DFT results

Li2CoW2O8 in P-1 was studied in r²SCAN+U, where its elastic constant C45 equals 1.6 GPa, its elastic constant C46 equals 7.8 GPa and its elastic constant C56 equals -12.9 GPa.

Within r2SCAN meta-GGA, CuYBaO₃ in Cmcm, No. 63 (remark: elastically unstable) is found to have an elastic constant C44 of -6.8 GPa, an elastic constant C55 of 39.7 GPa and an elastic constant C66 of 24.2 GPa.

RhGaCa₂O₆ in P2₁/c, No. 14 was studied in r2SCAN meta-GGA, where its elastic constant C44 equals 98.0 GPa, its elastic constant C55 equals 77.2 GPa, its elastic constant C66 equals 74.2 GPa, its elastic constant C15 equals -4.7 GPa, its elastic constant C25 equals -6.3 GPa and its elastic constant C35 equals 0.4 GPa.

ZrMn₂Ge₄O₁₂ in P4/nbm, No. 125 was studied in r²SCAN+U, where its elastic constant C11 equals 219 GPa, its elastic constant C12 equals 114 GPa, its elastic constant C13 equals 96.4 GPa, its elastic constant C33 equals 228 GPa, its elastic constant C44 equals 66.3 GPa and its elastic constant C66 equals 70.9 GPa.

MnCaB₂O₅ in P2₁/c, No. 14 was studied in r²SCAN+U, where its elastic constant C44 equals 29.5 GPa, its elastic constant C55 equals 62.3 GPa, its elastic constant C66 equals 42.6 GPa, its elastic constant C15 equals 18.5 GPa, its elastic constant C25 equals 5.9 GPa and its elastic constant C35 equals 22.3 GPa.

Within r2SCAN meta-GGA, YbNbO4 in C2/c is found to have an elastic constant C44 of 52.8 GPa, an elastic constant C55 of 94.7 GPa, an elastic constant C66 of 59.4 GPa, an elastic constant C15 of 23.3 GPa, an elastic constant C25 of -5.3 GPa and an elastic constant C35 of -26.7 GPa.

Co in Fm-3m was studied in r2SCAN meta-GGA, where its elastic constant C11 equals 287 GPa, its elastic constant C12 equals 176 GPa and its elastic constant C44 equals 167 GPa. Measurements on it find a C11 of 225 GPa (298 K), a C12 of 160 GPa (298 K) and a C44 of 92 GPa (298 K).

Within r2SCAN meta-GGA, GaPdCa in Pnma, No. 62 is found to have an elastic constant C44 of 37.6 GPa, an elastic constant C55 of 24.7 GPa and an elastic constant C66 of 12.0 GPa.

C11H18EuI2N4O3 in P-1 was studied in r²SCAN+rVV10, where its elastic constant C24 equals 2.5 GPa, its elastic constant C25 equals 1.0 GPa, its elastic constant C26 equals 2.1 GPa, its elastic constant C34 equals 0.5 GPa, its elastic constant C35 equals 1.4 GPa and its elastic constant C36 equals 1.8 GPa.

Within r²SCAN+rVV10, CuC₆O₄N₈H₄ in P1̄, No. 2 is found to have an elastic constant C24 of 2.0 GPa, an elastic constant C25 of -4.7 GPa, an elastic constant C26 of -16.6 GPa, an elastic constant C34 of -0.5 GPa, an elastic constant C35 of -0.5 GPa and an elastic constant C36 of 1.3 GPa.

Within r²SCAN+rVV10, C₂₆H₂₀Eu₂N₄O₁₈ in P1̄, No. 2 is found to have an elastic constant C44 of 9.5 GPa, an elastic constant C55 of 8.7 GPa, an elastic constant C66 of 9.7 GPa, an elastic constant C14 of -0.9 GPa, an elastic constant C15 of -2.2 GPa and an elastic constant C16 of 3.2 GPa.

Within r2SCAN meta-GGA, Mg₃SrGe₂ in C2/m, No. 12 is found to have an elastic constant C11 of 99.1 GPa, an elastic constant C12 of 24.7 GPa, an elastic constant C13 of 25.7 GPa, an elastic constant C22 of 91.0 GPa, an elastic constant C23 of 33.6 GPa and an elastic constant C33 of 79.5 GPa.

Within r²SCAN+rVV10, C₁₄H₁₂CuN₆NiO₂ in C2/c, No. 15 is found to have an elastic constant C11 of 36.3 GPa, an elastic constant C12 of 36.1 GPa, an elastic constant C13 of 28.9 GPa, an elastic constant C22 of 80.9 GPa, an elastic constant C23 of 38.7 GPa and an elastic constant C33 of 39.7 GPa.

Sn₅Ba in P6/mmm, No. 191 was studied in r2SCAN meta-GGA, where its elastic constant C11 equals 65.6 GPa, its elastic constant C12 equals 51.6 GPa, its elastic constant C13 equals 16.0 GPa, its elastic constant C33 equals 61.4 GPa and its elastic constant C44 equals 19.7 GPa.

Ba4As2Te in I41/amd was studied in r²SCAN+rVV10, where its elastic constant C11 equals 45.1 GPa, its elastic constant C12 equals 34.4 GPa, its elastic constant C13 equals 9.7 GPa, its elastic constant C33 equals 27.2 GPa, its elastic constant C44 equals 9.2 GPa and its elastic constant C66 equals 9.4 GPa.

Within r2SCAN meta-GGA, pyrite-type palladium difluoride is found to have an elastic constant C11 of 149 GPa, an elastic constant C12 of 101 GPa and an elastic constant C44 of 45.7 GPa.